Computed values

Pt₄WMoSi₆ (Pm, No. 6) | OFR2 | theoretical VBM–CBM gap 0.00 eV
NiCo₃Ca₂Si₄ (C222, No. 21), using the Yb₂Co₃NiSi₄ cell parameters | hybrid DFT (HSE06) | theoretical VBM–CBM gap 0.00 eV
SnCdPb₂Te₄ (Imma, No. 74), Imma-ordered, unlike-pair fraction 62% | hybrid DFT (HSE06) | theoretical VBM–CBM gap 0.00 eV
InCoHf₂ (P4/mmm, No. 123), FM | r2SCAN-L | theoretical VBM–CBM gap 0.00 eV
rock-salt potassium hydride | hybrid DFT (HSE06) | theoretical VBM–CBM gap 4.48 eV
HfSc₂MgO₆ (R3, No. 146) | DSH | theoretical VBM–CBM gap 7.74 eV
ZrK₂PoO₆ (Fm3̄m, No. 225) | hybrid DFT (HSE06) | theoretical VBM–CBM gap 2.08 eV
CuLaBaS₂Se (Cmcm, No. 63), +3% biaxial strain parallel to (100), zero out-of-plane strain | DFT (PBEsol) | theoretical VBM–CBM gap 1.08 eV
Pd₂Rh₇Ni (C2, No. 5), (001) plane strained biaxially by -0.8% | DFT (PBEsol) | theoretical VBM–CBM gap 0.00 eV
Ni₂PtCo₆ (P3̄m1, No. 164) | hybrid DFT (HSE06) | theoretical VBM–CBM gap 0.00 eV
CdZn3S3Se (Cm), on the lattice of MgZn3S3Se | GW (G₀W₀@HSE06) | theoretical VBM–CBM gap 3.22 eV
GeBiS (C2/m, No. 12) | vdW-DF-cx | theoretical VBM–CBM gap 0.00 eV
GeSi₅ (C222, No. 21), (001) plane strained biaxially by -1.5% | PBE0 | theoretical VBM–CBM gap 1.47 eV
C₈H₉NSe (P1̄, No. 2), (001) plane strained biaxially by -0.75% | HSE06+D3(BJ) | theoretical VBM–CBM gap 2.91 eV
C₄F₆ (R3̄m, No. 166) | rVV10 | theoretical VBM–CBM gap 5.81 eV
PtZnPb2O6 (R3), R3 order with 40% unlike pairs | hybrid DFT (HSE06) | theoretical VBM–CBM gap 1.95 eV
GaIn₆N₇ (R3, No. 146), uniaxial strain ε = +2.4% along [11̄00] | DFT (r2SCAN) | theoretical VBM–CBM gap 0.00 eV
elemental sulfur (Pnnm, No. 58) | evGW0@r2SCAN | theoretical VBM–CBM gap 3.81 eV; vs measured: S (Fddd): band gap = 2.65 eV (direct)
TiZrMg₂O₆ (R3, No. 146), (112̄0) plane strained biaxially by +3% | hybrid DFT (HSE06) | theoretical VBM–CBM gap 5.15 eV
cotunnite-type cadmium difluoride, using the CaF₂ cell parameters | GW (G₀W₀@HSE06) | theoretical VBM–CBM gap 6.13 eV; vs measured: unstrained CdF2 (Fm-3m): band gap = 7.8 eV (an indirect gap, at an unstated temperature)
Sc₂TeSe (P4/mmm, No. 123) | DFT (r2SCAN) | theoretical VBM–CBM gap 0.00 eV
Al₄Pd₅Mg (P4/mmm, No. 123), -3% biaxial strain parallel to (100), zero out-of-plane strain | DFT (r2SCAN) | theoretical VBM–CBM gap 0.00 eV
post-perovskite magnesium metasilicate, under uniaxial strain of +2.4% in the [100] direction, other dimensions fixed | hybrid DFT (HSE06) | theoretical VBM–CBM gap 6.68 eV; vs measured: unstrained MgSiO3 (enstatite, Pbca): band gap = 8.8 eV (300 K, normal-incidence specular reflectance)
Ge₄SSeTe₂ (R3m, No. 160), R3m-ordered, unlike-pair fraction 40% | DFT (r2SCAN) | theoretical VBM–CBM gap 0.62 eV